{"compound": "MgSb2O4", "space_group": "P42/mbc", "method": "DFT (r2SCAN)", "κph,a (300 K, r2SCAN BTE) [W m⁻¹ K⁻¹]": 3.58, "lattice thermal conductivity along the b axis at 300 K (BTE, r2SCAN) [W m⁻¹ K⁻¹]": 3.58, "κL along c at 300 K (r2SCAN-BTE) [W m⁻¹ K⁻¹]": 6.24, "Λ50 at 300 K (phonon BTE, r2SCAN) [nm]": 29.8, "direction-averaged phonon thermal conductivity of the isotopically pure crystal at 300 K from the Boltzmann transport equation with r2SCAN [W m⁻¹ K⁻¹]": 4.54, "τ_4ph⁻¹/τ_tot⁻¹ for heat-carrying modes (r2SCAN-BTE, T = 300 K) [%]": 16.8}
{"compound": "Cu2MgP2O8", "space_group": "P-1", "method": "r2SCAN+U", "computed smallest direct band-gap energy Eg,dir [eV]": 2.41}
{"compound": "AlAgGeO4", "space_group": "R3c", "method": "r2SCAN, of the electrons alone, at long wavelengths", "birefringence magnitude": 0.049, "index of refraction": 1.547}
{"compound": "Mg2GeSiN4", "space_group": "Pmn21", "method": "perturbation theory (r2SCAN)", "AMSET input high-frequency relative permittivity": 4.4}
{"compound": "thorium monosulphide (ThS)", "space_group": "Fm-3m", "experiment": "volume 22.80 Å³/atom (diffraction)", "method": "DFT (r2SCAN)", "mean atomic volume [Å^3/atom]": 23.4}
{"compound": "Ca-Ir-Al compound Ca2Ir3Al9", "space_group": "Cmcm", "system": "(010) surface", "method": "DFT (r2SCAN)", "remark": "perhaps lowered by a distortion", "specific surface energy [J/m^2]": 1.47}
{"compound": "Y4Ge3", "space_group": "I-43d", "method": "DFT-PBEsol", "mean atomic volume [Å^3/atom]": 23.8}
{"compound": "Sc3RuSi3", "space_group": "Pnma", "method": "DFT (r2SCAN)", "rigidity modulus [GPa]": 78, "E [GPa]": 193}
{"compound": "strontium scandium selenide (SrSc2Se4)", "space_group": "Fd-3m", "method": "DD-r2SCANH with spin-orbit coupling", "computed energy band gap [eV]": 2.95}
{"compound": "copper manganese chloride (CuMnCl3)", "space_group": "C2/m", "method": "r2SCAN+U+rVV10", "computed energy band gap [eV]": 2.76}
{"compound": "nickel(II) tellurite (NiTeO3)", "space_group": "Pnma", "method": "r2SCAN+U", "phonon mean free path at 50% cumulative lattice thermal conductivity at 300 K (BTE, r2SCAN+U) [nm]": 27.8, "Γ_4ph/Γ_total of heat-carrying phonons at 300 K (r2SCAN+U, BTE) [%]": 4.7}
{"compound": "calcium gallium germanide (CaGaGe)", "space_group": "P3m1", "method": "DFT (r2SCAN)", "e-ph-limited resistivity at 300 K, minimised over current direction [uOhm cm]": 77.56}
{"compound": "Ca2ZnAsN", "space_group": "P21/m", "method": "hybrid DFT (HSE06)", "lattice thermal conductivity along the a axis at 300 K from the Boltzmann transport equation with HSE06 [W m⁻¹ K⁻¹]": 3.87, "b-axis lattice thermal conductivity at 300 K (HSE06, phonon BTE) [W m⁻¹ K⁻¹]": 4.81, "κL,c (300 K, BTE, HSE06) [W m⁻¹ K⁻¹]": 2.66, "phonon mean free path at which the normalized cumulative κL reaches 0.5 (BTE with HSE06, T = 300 K) [nm]": 39.2, "mean phonon thermal conductivity κph at 300 K for isotopically pure material (Boltzmann transport, HSE06) [W m⁻¹ K⁻¹]": 3.87, "relative weight of the four-phonon channel in the scattering of phonons that carry heat, from HSE06-based Boltzmann transport at 300 K [%]": 5.2}
{"compound": "scandium nickel phosphide (Sc2Ni12P7)", "space_group": "P-6", "experiment": "volume 12.03 Å³/atom (diffraction)", "method": "DFT (r2SCAN)", "mean atomic volume [Å^3/atom]": 11.7}
{"compound": "actinium zinc oxide (Ac2ZnO2)", "space_group": "I4/mmm", "method": "DFT (r2SCAN)", "mean atomic volume [Å^3/atom]": 24.6}
{"compound": "Y2Al2Sn3", "space_group": "C2/m", "method": "DFT-PBEsol", "full-QHA αV/3 at 300 K (PBEsol) [ppm/°C]": 15.4, "absolute ratio of negative- to positive-Grüneisen mode contributions to thermal expansion at 300 K (PBEsol) [%]": 0.00}
{"compound": "RbNbCl6", "space_group": "C2/c", "method": "DFT (r2SCAN)", "optical dielectric constant calculated with r2SCAN": 3.65}
{"compound": "thulium gallium germanide (Tm2GaGe)", "space_group": "P21/m", "method": "DFT (r2SCAN)", "D_calc [g cm⁻³]": 9.07, "formation energy with respect to competing phases [meV atom⁻¹]": -5, "density of states at the Fermi level [per eV per atom]": 0.56}
{"compound": "tantalum telluride (Ta3Te2)", "space_group": "I4/mmm", "method": "optB86b-vdW", "mean atomic volume [Å^3/atom]": 22.3}
{"compound": "vanadium molybdenum silicide (V3Mo3Si2)", "space_group": "R32", "system": "(10-14) surface", "method": "DFT (r2SCAN)", "E_vac − EF [eV]": 4.11}
{"compound": "barium vanadium oxide (BaV3O8)", "space_group": "P21/m", "system": "temperature: 300, grain: 50", "method": "DFT-PBEsol", "PBEsol-BTE ratio of four-phonon to total scattering for heat-transporting modes at T = 300 K [%]": 23.9, "MFP above which phonons contribute half of κL at 300 K from the Boltzmann transport equation with PBEsol [nm]": 1.0}
{"compound": "MgIn2SnN4", "space_group": "I-42m", "method": "a photodiode's simulation (drift-diffusion, with HSE06's gap and carriers and r2SCAN's spectrum)", "photodiode 3 dB bandwidth [GHz]": 47.14, "bandwidth × quantum efficiency [GHz]": 39.93, "photodiode saturation current density [A/cm²]": 14715.4}
{"compound": "Ruddlesden–Popper Sn2Ba3O7", "method": "DFT (r2SCAN)", "lattice contribution to the thermal conductivity at 300 K, maximized over direction (Boltzmann equation, r2SCAN functional) [W m⁻¹ K⁻¹]": 6.30}
{"compound": "BaGa2Sb2O7", "space_group": "R32", "method": "hybrid DFT (HSE06)", "computed smallest direct band-gap energy Eg,dir [eV]": 4.69, "computed Eg (with SOC) [eV]": 4.42, "D_calc [g cm⁻³]": 4.80, "formation energy with respect to competing phases [meV atom⁻¹]": -4}
{"compound": "hafnium niobium nitride (Hf4NbN4)", "space_group": "I4/m", "method": "Ziman's formula (on r2SCAN's electron-phonon coupling, with PBEsol's spin-orbit correction)", "relative increase in electron-phonon resistivity with temperature at 300 K in r²SCAN (spin-orbit correction included, if any) [% per K]": 0.423}
{"compound": "Pr-Pd-Ga compound Pr2PdGa7", "space_group": "P-4m2", "method": "DFT-PBEsol", "D_calc [g cm⁻³]": 7.65, "formation energy with respect to competing phases [meV atom⁻¹]": 29, "density of states at the Fermi level [per eV per atom]": 0.35}
{"compound": "mercury cadmium beryllium sulfide (HgCdBe2S4)", "space_group": "I-42m", "method": "DD-RSH-CAM with spin-orbit coupling", "computed energy band gap [eV]": 3.06}
{"compound": "Mg4ZnS5", "space_group": "R3m", "system": "temperature: 300", "method": "hybrid DFT (HSE06)", "highest principal lattice thermal conductivity at 300 K from the Peierls–Boltzmann equation with the HSE06 hybrid functional [W m⁻¹ K⁻¹]": 20.36, "mean phonon thermal conductivity κph at 300 K for isotopically pure material (Boltzmann transport, HSE06) [W m⁻¹ K⁻¹]": 17.82, "relative weight of the four-phonon channel in the scattering of phonons that carry heat, from HSE06-based Boltzmann transport at 300 K [%]": 9.6, "phonon mean free path at which the normalized cumulative κL reaches 0.5 (BTE with HSE06, T = 300 K) [nm]": 56.3, "lattice thermal conductivity along the a axis at 300 K from the Boltzmann transport equation with HSE06 [W m⁻¹ K⁻¹]": 20.36, "b-axis lattice thermal conductivity at 300 K (HSE06, phonon BTE) [W m⁻¹ K⁻¹]": 20.36}
{"compound": "GaAgSeS", "space_group": "Cc", "method": "derived from AMSET without the carriers' screening of phonons (r2SCAN's bands fitted to HSE06's, with spin-orbit coupling), and from the phonons' Boltzmann equation (r2SCAN)", "peak p-type ZT at 600 K with the lattice thermal conductivity scaled from 300 K": 0.66}
{"compound": "chalcopyrite zinc silicon diarsenide", "method": "r2SCAN+rVV10", "lattice contribution to the thermal conductivity at 300 K, maximized over direction (Boltzmann equation, r2SCAN functional) [W m⁻¹ K⁻¹]": 23.79, "κL enhancement of the isotopically pure crystal over natural abundance at 300 K in r2SCAN with van der Waals interactions [%]": 4.1}
{"compound": "chalcopyrite CdSiAs2", "space_group": "I-42d", "system": "temperature: 300", "method": "Boltzmann equation in PET-MAD, on a structure that the potential relaxed and DFT didn't", "mean lattice thermal conductivity κL at 300 K (BTE, machine learning potential) [W m⁻¹ K⁻¹]": 8.63, "largest principal value of the lattice thermal conductivity tensor at 300 K (machine learning interatomic potential, phonon BTE) [W m⁻¹ K⁻¹]": 8.83, "phonon thermal conductivity κph in the direction where it is lowest, from the Boltzmann equation with an ML potential at 300 K [W m⁻¹ K⁻¹]": 8.24, "κL anisotropy (max/min) at 300 K from the phonon BTE with an ML potential": 1.07, "MLIP-BTE average κ_lat at 300 K with no isotope scattering [W m⁻¹ K⁻¹]": 8.76, "MLIP-predicted mean relative line width of the phonon modes at 300 K from the Peierls-Boltzmann equation [%]": 0.91}
{"compound": "Pt-Au compound Pt4Au5", "space_group": "I4/mmm", "system": "(301) surface", "method": "r2SCAN+rVV10", "E_vac − EF [eV]": 5.59}